delta-NbN | PBEsol | density of states within about 0.4 eV of the Fermi energy 0.543 states/eV per atom
Sc2AlN3 in Cmcm, no. 63 | PBEsol (remark: doubtful: the gap is so narrow that the bands may be inverted) | directional harmonic mean hole mass ⟨1/mh*⟩⁻¹ 0.406 m_e
ordered Sb2Se0.75S2.25 in Pm, no. 6 | PBE+D3(BJ) | electron effective mass m* 0.42 m_e
Sr2HfZrO6 in R3m, no. 160 | PBEsol | directional harmonic mean hole mass ⟨1/mh*⟩⁻¹ 1.302 m_e
TiNbAlC(11-20) slab in P-6m2, no. 187, 7.6 Å film | r2SCAN | density of states within about 0.2 eV of the Fermi energy 0.540 states/eV per atom
ScGeSbTe4 in R3m, Sn substituting for Sb, 1 in 4 | PBE | density of states within about 0.4 eV of the Fermi energy 0.131 states/eV per atom
Cd4TeSe3 in P-43m | PBEsol | lattice parameter a 6.173 angstrom
InGaAl2N4 in Pm | PBEsol (remark: doubtful: it includes the strain energy of another functional's geometry) | formation energy -0.77 eV/atom
zinc-blende SiGe in F-43m, (110) surface, 7.9 Å film, hydrogen-capped | PW91 (remark: doubtful: it includes the strain energy of another functional's geometry) | surface energy referenced to the bulk and molecular H2 0.205 J/m2
open-framework Si (Si24) in Cmcm, no. 63, (001) slab, 6.3 Å film, hydrogen-capped | PBEsol | calculated smallest valence-to-conduction band gap at the same k-point 0.664 eV [experiment: bulk Si (Cmcm): smallest direct gap 1.39 eV (powder, optical absorption edge)]
Sc5In2N7 in C2/m, no. 12, neutral vacant In site, 28-atom cell | PBEsol (remark: doubtful) | net spin magnetic moment per cell 0.027 Bohr magnetons | highest spin moment of any atom 0.004 Bohr magnetons
WMo3TeS7 in Pm | LDA | atomic volume 18.3 A^3/atom
Sc2VN3 in P-3m1, no. 164, Cd substituting for vanadium, 1 in 4 | PET-OMat-S (machine-learned potential) | substitutional energy 4.42 eV
LiPdGa2 in Fm-3m | r2SCAN | density of states within about 0.4 eV of the Fermi energy 0.215 states/eV per atom
ordered In0.6Al0.4N in R3m, no. 160, Pb substituting for In (site 2 of 3), 1 in 12 | PBE | substitutional energy 2.14 eV
ZrTiO4 in Pmma | HSE06 | calculated smallest valence-to-conduction band gap at the same k-point 3.717 eV [experiment: ZrTiO4 (alloy, Pbcn): band gap 3.65 eV (diffuse reflectance at room temperature)]
Pt in Fm-3m, Co substituting for Pt, 1 in 27 | PBE | lattice parameter a 3.953 angstrom | ⟨d⟩ from the doped site to its 12 NNs 2.757 angstrom | relative variation of the volume per atom -0.813 %
Zr6VTe2 in P-62m, no. 189 | LDA | atomic volume 20.5 A^3/atom
Li3PS4(100) slab in I-42m, no. 121, 5.5 Å film | PBEsol | calculated smallest valence-to-conduction band gap at the same k-point 2.676 eV
ThRu2Ge2 in I4/mmm, no. 139 | r2SCAN | formation energy -0.75 eV/atom
Sc4InN5 in I4/m | PET-OMAD-S (machine-learned potential) | formation energy -1.62 eV/atom
SnGe3Te4 in Cm, (010) surface, 4.2 Å film | PET-OMAD-S (machine-learned potential) | surface energy per unit area 0.27 J/m2
Fe2NiSi(110) slab in F-43m, no. 216, 3.9 Å film | PBEsol | density of states within about 0.2 eV of the Fermi energy 0.790 states/eV per atom | spin polarisation near the Fermi level -22.97 % | highest spin moment of any atom 2.785 Bohr magnetons
rock-salt CsBr(001) slab, 14.4 Å film | PBEsol | VBM depth below vacuum 5.67 eV [experiment: CsBr (Pm-3m): ionisation energy 7.29 eV (photoelectric threshold)]
α-Ta2C in P-3m1, (10-10) surface, 13.4 Å film | r2SCAN | nearest-neighbor distance averaged over all atoms 2.162 angstrom | film thickness measured between the outermost atomic centers 12.14 angstrom | shortest interatomic distance 2.099 angstrom
ordered RuGe0.5Si0.5(001) slab in P21, no. 4, 14.5 Å film | PBEsol | workfunction 4.66 eV
Pb2CuTeO6 in I4/m, no. 87, F substituting for O (1-fold site), 1 in 30 | r²SCAN+rVV10 | calculated maximum gap around the Fermi energy 0.613 eV | calculated occupied-unoccupied gap 0.000 eV
Pd2PtCo3O6(100) slab in C2/m, no. 12, 4.9 Å film | PBEsol | surface energy per unit area 1.84 J/m2
Rb6PAs in P-6m2 | PET-OMAD-S (machine-learned potential) | atomic volume 40.4 A^3/atom
PrOCl in P4/nmm, (100) surface, 3.9 Å film | LDA | surface energy per unit area 0.64 J/m2
ZrMoS3Te in P3m1, no. 156, neutral Mo on the Zr site (site 2 of 2), 36-atom cell | PBE+D3(BJ) | density of states within about 0.4 eV of the Fermi energy 0.298 states/eV per atom
Ga2Al3P5 in Cm, neutral P vacancy (site 1 of 5), 30-atom cell | r2SCAN (remark: doubtful) | net spin magnetic moment per cell 0.333 Bohr magnetons | highest spin moment of any atom 0.055 Bohr magnetons